| Crystal | Space group | Case | Theory | Remark | Result | measured |
|---|---|---|---|---|---|---|
| ZrHf$_{3}$O$_{8}$ | C222, no. 21 | in the ZrTi$_{3}$O$_{8}$ lattice | PBEsol | - | calculated VBM–CBM gap 4.30 eV | - |
| AlBN$_{2}$ | R3m, no. 160 | - | PET-MAD-S 1.6 (machine-learned potential) | - | cell volume per atom 8.2 Å³ per atom | - |
| MoTe$_{2}$ (molybdenum(IV) telluride) | - | sheet | PBE | - | CBM depth below vacuum 3.79 eV | - |
| ZrTaCN | P4/mmm, no. 123 | - | PBEsol | - | N(E) within ~0.2 eV of E$_{F}$ 0.321 states/eV per atom; mean magnitude of the group velocity on the Fermi surface 8.881 10⁵ m/s | - |
| Ag2Ni3Sn2 | Cm | -1.5% biaxial strain in the (010) plane | PBEsol | - | cell volume per atom 16.0 Å³ per atom | - |
| AlAs (aluminium arsenide) | - | - | PBE+D3 | - | calculated VBM–CBM gap 1.50 eV | band gap 2.23 eV (4 K) |
| GaIn2N3 | P3m1 | - | WC | doubtful: it includes the strain energy of another functional's geometry | formation energy per atom -0.27 eV per atom | - |
| Cd2V2O7 | Fd-3m | on the lattice of Cd2Ta2O7 | PBEsol | - | average electron effective mass 0.77 mₑ | - |
| Zn$_{3}$S$_{2}$Se | P3m1, no. 156 | +1.5% (0001) biaxial strain | HSE06@PBE | - | calculated minimum vertical band gap 2.472 eV | - |
| InNbC$_{2}$ | P6$_{3}$mc, no. 186 | -1.2% (11-20) biaxial strain | PBEsol | doubtful | average electron effective mass 0.73 mₑ | - |
| Cd$_{3}$HgTe$_{4}$ | P-43m, no. 215 | +1% (001) biaxial strain | LDA | doubtful: the gap is so narrow that the bands may be crossed or inverted | calculated minimum vertical band gap 0.105 eV | Cd0.75Hg0.25Te (alloy, F-43m): optical gap 1.15 eV (film, electrodeposited as x = 0.72, annealed at 300 C with Hg loss, optical absorption) |
| InSe | - | sheet, +1.2% biaxial strain in its plane | vdW-DF-C09 | doubtful | harmonic average of the effective mass of holes over crystal directions 3.791 mₑ | - |
| schafarzikite (FeSb$_{2}$O$_{4}$) | - | - | PBE+U | - | cell volume per atom 16.7 Å³ per atom | volume 15.60 Å³/atom (diffraction) |
| K$_{4}$ZnBiAs | R3m, no. 160 | -0.5% (10-10) biaxial strain | PBE | without LO-TO splitting | ω$_{max}$(Γ) 288 1/cm | - |
| K2PtI6 | Fm-3m | - | PBEsol | doubtful: the gap is so narrow that the bands may be crossed or inverted | calculated VBM–CBM gap 0.11 eV | K2PtI6 (P4/mnc): band gap 1.36 eV (powder) |
| B2 ruthenium monoaluminide | Pm-3m, no. 221 | under 6 GPa pressure | SCAN | without LO-TO splitting | ω$_{max}$(Γ) 354 1/cm | - |
| SnF$_{4}$ (stannic fluoride) | I4/mmm, no. 139 | - | PBE+D3(BJ) | - | cell parameter a 4.139 Å; D$_{calc}$ 4.627 g/cm3; mean NN distance 1.969 Å | a = 4.048, c = 7.93 Å (SnF4 type), density 4.78 g/cm³ (tetragonal) |
| Ca$_{3}$Fe$_{2}$AlSi$_{3}$ | P6$_{3}$/mmc, no. 194 | - | PBE | - | formation energy per atom -0.20 eV per atom | - |
| CaAl$_{2}$PbO$_{6}$ | P4/mmm, no. 123 | - | MACE-MPA-0 (machine-learned potential) | - | elastic stiffness c44 66.81 GPa; isotropic Poisson ratio (VRH) 0.296; longitudinal acoustic velocity (polycrystalline average) 5.943 km/s; transverse acoustic velocity v$_{T}$ in polycrystalline form 3.198 km/s; Debye temperature from elastic constants 477.4 K | - |
| IrMoO$_{5}$ | Amm2, no. 38 | +3% (001) biaxial strain | PBE | - | longest O bond length in the first coordination shell 2.070 Å; strain perpendicular to the (001) plane -1.096 % | - |
| α-cristobalite silicon(IV) oxide | - | +0.75% [110]/[001] shear strain | BKS (force field) | - | lowest optical-branch frequency at the BZ center (negative for an imaginary mode) 102.8 1/cm | - |
| SnGe | I-4m2, no. 119 | biaxially strained by +2.4% in the (001) plane, cell otherwise fixed | r2SCAN | - | calculated VBM–CBM gap 0.00 eV | - |
| AlV$_{2}$O$_{4}$ | Fd-3m, no. 227 | relaxed from Fd-3m | r²SCAN+rVV10 | - | magnetic moment per atom 0.71 Bohr magnetons per atom | - |
| ZrN (zirconium(III) nitride) | P6$_{3}$/mmc, no. 194 | under uniaxial strain of -1% in the [0001] direction | PBEsol | - | average transverse strain 0.224 % | - |